Within r2SCAN, N2 Si2 Zn1 in #36 is found to have a ρ of 2.98 g/cm^3, a decomposition energy (negative if stable) of 346 meV atom⁻¹ and a cohesion energy of 4.63 eV per atom.

Within r2SCAN, Al1 O4 Sb1 in #109 is found to have a cell volume per atom of 10.2 Å³/atom.

Within r2SCAN, Ge2 Nb2 Ru3 in #160 is found to have a modulus of rigidity (G) of 95 GPa and a Young's modulus E of 249 GPa.

Within r²SCAN+rVV10, Cd2 Se3 Zn1 in #44 is found to have a modulus of rigidity (G) of 18 GPa and a Young's modulus E of 50 GPa.

Co5 Fe3 Sc4 in #187 was studied in r2SCAN, where its ρ equals 6.27 g/cm^3, its decomposition energy (negative if stable) equals 31 meV atom⁻¹, its cohesion energy equals 4.72 eV per atom and its electronic DOS g(E_F) equals 0.75 per eV per atom.

Mn5Ge3 in I4/mcm was studied in r2SCAN, where its ρ equals 6.93 g/cm^3, its decomposition energy (negative if stable) equals 20 meV atom⁻¹, its cohesion energy equals 3.64 eV per atom and its electronic DOS g(E_F) equals 0.43 per eV per atom.

Measurements on YVO4 (I41/amd) find a volume of 13.28 Å³/atom (diffraction). Within HSE06, scheelite-type YVO4 in I41/a is found to have a cell volume per atom of 11.8 Å³/atom.

Within RPBE, Ir7 N2(0001) in #164 is found to have a ΔE_H (RPBE) of -0.66 eV.

Within PBEsol, the (01-12) surface of Ni2In2Al in P-3m1 (no spin) is found to have a workfunction of 4.68 eV.

Within HSE06, As1 Ca1 Ge16 Mg15 N31 in #1 is found to have a calculated electronic band gap E_g with SOC included of 3.15 eV.

Within r2SCAN, Cs2 Nd1 Sc1 Te4 in #51 (remark: 4f moments left out) is found to have a magnetization M of 0.00 μ_B/atom.

Within r2SCAN, Co1 Mn1 P1 in #62 is found to have a largest atomic magnetic moment of 3.14 μB, an absolute DOS spin polarization at E_F of 48 % and an energy of the lowest non-ferromagnetic order relative to the ferromagnetic state of 50 meV per magnetic atom.

As measured, Ba1 La2 O5 Zn1 (I4/mcm) has a volume of 15.38 Å³/atom (diffraction). Within r2SCAN, Ba1 La2 O5 Zn1 in #140 is found to have a cell volume per atom of 15.3 Å³/atom.

Ca1 Hf1 La2 O6 in #14 was studied in r2SCAN, where its cell volume per atom equals 14.4 Å³/atom.

Within HSE06, needle-like SrHfSe3 in Pnma is found to have a calculated E_g of 0.89 eV.

ordered Cd1.5Zn0.5Nb2O7 in #5 was studied in PBEsol, where its calculated E_g equals 1.92 eV.

Within r2SCAN, Na7O2(PO4) in Pna21 is found to have a compression modulus of 50 GPa.

Within r2SCAN, Ga1 Ge4 Ir4 in #116 is found to have a magnetization M of 0.00 μ_B/atom.

Mo3 O12 Pm2 in #15 was studied in HSE06, where its formation energy equals -2.53 eV per atom.

Within PBEsol, Ni1 Pd1 Ti6 in #200 is found to have a formation energy of -0.28 eV per atom.

Within r2SCAN, Al1 As1 O20 Si2 Y8 in #1 (species: O2) is found to have an O2 release energy of 4.84 eV per molecule and a first-stage gravimetric O2 release capacity of 3.4 %.

Within r2SCAN, N4 Pa3 Sc1 in #129 is found to have a cell volume per atom of 14.3 Å³/atom.

K1 O7 Si2 Ta1 in #127 was studied in r2SCAN, where its modulus of rigidity (G) equals 77 GPa and its Young's modulus E equals 197 GPa.

thiospinel FeRh2S4 was studied in r²SCAN+rVV10 (remark: the magnetic order is undecided), where its largest atomic magnetic moment equals 3.07 μB and its magnetic polarization J equals 0.00 T.

C5 N10 Na12 in #12 was studied in r2SCAN, where its modulus of rigidity (G) equals 18 GPa and its Young's modulus E equals 45 GPa.

Measurements on Nb1 O5 P1 (Pna21) find a volume of 14.13 Å³/atom (diffraction). Nb1 O5 P1 in #33 was studied in r2SCAN, where its cell volume per atom equals 14.5 Å³/atom.

The (001) surface of CsRbPdGe2 in Pmma was studied in r²SCAN+rVV10, where its VBM depth below vacuum equals 1.66 eV.

Co1 Ru3(10-10) in #194 was studied in r2SCAN, where its E_surf equals 2.84 J m-2.

Co5 Ir2(31-1) in #12 was studied in r2SCAN, where its E_surf equals 2.16 J m-2.

Ag1 Al1 Te3 Zn1 in #20 was studied in r²SCAN+rVV10, where its cell volume per atom equals 29.5 Å³/atom.

Within r2SCAN, K15 O8 in #216 is found to have a ρ of 2.32 g/cm^3, a decomposition energy (negative if stable) of 39 meV atom⁻¹ and a cohesion energy of 2.67 eV per atom.

Within r2SCAN, Ba5 O2 Sb2 in #55 is found to have a magnetization M of 0.00 μ_B/atom.